{"formula": "Nowotny–Juza lithium zinc phosphide", "case": "+2% biaxial strain in the (001) plane", "xc": "PBEsol", "hole mass (harmonic mean over directions) [m_e]": 0.206, "energy relative to the unstrained cell [meV/atom]": 5.325, "mean in-plane stress, positive in tension [GPa]": 2.850}
{"formula": "rhombohedral Al2InScO6", "sg": "R3", "case": "-2% biaxial strain in the (0001) plane", "xc": "PBEsol", "remark": "doubtful", "hole mass (harmonic mean over directions) [m_e]": 2.078}
{"formula": "monoclinic PbSnSSe", "sg": "Pm", "case": "-2.25% uniaxial strain along [010], other dimensions held", "xc": "TPSS", "remark": "doubtful: the k-points may have missed a band edge, or a crossing of bands", "hole mass (harmonic mean over directions) [m_e]": 0.431}
{"formula": "VCl2", "sg": "C2/m", "case": "-2% biaxial strain in the (001) plane", "xc": "PBE+D3(BJ)", "remark": "doubtful", "hole mass (harmonic mean over directions) [m_e]": 7.369}
{"formula": "3R-MoS2", "sg": "R3m", "xc": "optB88-vdW", "hole mass (harmonic mean over directions) [m_e]": 0.762, "observed": "MoS2 (2H, P63/mmc): hole mass 0.8 m_e (in the basal plane, 20 K, ARPES)"}
{"formula": "trigonal HfS2 (hafnium(IV) sulfide)", "sg": "P-3m1", "case": "on the lattice of HfSe2", "xc": "LDA", "hole mass (harmonic mean over directions) [m_e]": 0.825}
{"formula": "trigonal MoW2O9", "sg": "P-3m1", "case": "+2.4% biaxial strain in the (11-20) plane", "xc": "r2SCAN", "remark": "doubtful", "hole mass (harmonic mean over directions) [m_e]": 1.860}
{"formula": "SnPbS2", "case": "2D form, +1.5% biaxial strain in its plane", "xc": "PBEsol", "hole mass (harmonic mean over directions) [m_e]": 0.525}
{"formula": "tetragonal Pb2ZrTiO6 (lead zirconate titanate 50/50)", "sg": "P4mm", "case": "-3% biaxial strain in the (100) plane, other dimensions held", "xc": "rev-vdW-DF2", "hole mass (harmonic mean over directions) [m_e]": 0.489, "energy relative to the unstrained cell [meV/atom]": 22.42, "mean in-plane stress, positive in tension [GPa]": -9.479}
{"formula": "monoclinic In2ScYN4", "sg": "Pm", "case": "+3% biaxial strain in the (001) plane, other dimensions held", "xc": "PBEsol", "hole mass (harmonic mean over directions) [m_e]": 0.670, "energy relative to the unstrained cell [meV/atom]": 29.28, "mean in-plane stress, positive in tension [GPa]": 11.78}
{"formula": "monoclinic Al4N3F3", "sg": "C2", "xc": "r2SCAN", "hole mass (harmonic mean over directions) [m_e]": 2.024}
{"formula": "cubic Al4ZnMgO8", "sg": "F-43m", "xc": "PBEsol", "remark": "doubtful", "hole mass (harmonic mean over directions) [m_e]": 1.081}
{"formula": "monoclinic Hf5S6Se4", "sg": "Cm", "xc": "r2SCAN", "hole mass (harmonic mean over directions) [m_e]": 0.566}
{"formula": "K2N2O3S3", "sg": "Pm", "xc": "revPBE", "remark": "doubtful", "hole mass (harmonic mean over directions) [m_e]": 5.309}
{"formula": "Cd5S2Se2Te", "sg": "I-4m2", "case": "-1.5% uniaxial strain along [001]", "xc": "PBEsol", "hole mass (harmonic mean over directions) [m_e]": 0.174, "energy relative to the unstrained cell [meV/atom]": 0.454, "uniaxial stress, positive in tension [GPa]": -0.343}
{"formula": "orthorhombic Mo2SSe3", "sg": "Imm2", "case": "-1% biaxial strain in the (010) plane", "xc": "rev-vdW-DF2", "hole mass (harmonic mean over directions) [m_e]": 1.022, "energy relative to the unstrained cell [meV/atom]": 3.029, "mean in-plane stress, positive in tension [GPa]": -2.334}
{"formula": "rhombohedral AlBiSc2O6", "sg": "R3", "xc": "PBE", "hole mass (harmonic mean over directions) [m_e]": 2.042}
{"formula": "orthorhombic Zn2TlNaF6", "sg": "Pmm2", "case": "at 7.5 GPa", "xc": "WC", "remark": "doubtful", "hole mass (harmonic mean over directions) [m_e]": 1.361}
{"formula": "monoclinic AlGaInN3", "sg": "Cm", "xc": "LDA", "remark": "doubtful", "hole mass (harmonic mean over directions) [m_e]": 0.425}
{"formula": "GeHfO4", "sg": "P21", "xc": "PBEsol", "remark": "doubtful", "hole mass (harmonic mean over directions) [m_e]": 2.951}
{"formula": "NaBiTi2O6", "sg": "C2/m", "xc": "r2SCAN", "remark": "doubtful", "hole mass (harmonic mean over directions) [m_e]": 1.745}
{"formula": "orthorhombic ZnMg5O6", "sg": "Cmmm", "case": "at 7.5 GPa", "xc": "PBEsol", "hole mass (harmonic mean over directions) [m_e]": 0.803}
{"formula": "monoclinic Cd4P6ICl", "sg": "C2", "case": "-0.8% biaxial strain in the (010) plane", "xc": "PBE", "hole mass (harmonic mean over directions) [m_e]": 0.499, "energy relative to the unstrained cell [meV/atom]": 0.848, "mean in-plane stress, positive in tension [GPa]": -0.571}
{"formula": "monoclinic ZrHfI4Cl4", "sg": "P2", "xc": "GLLB-SC", "remark": "doubtful", "hole mass (harmonic mean over directions) [m_e]": 1.169}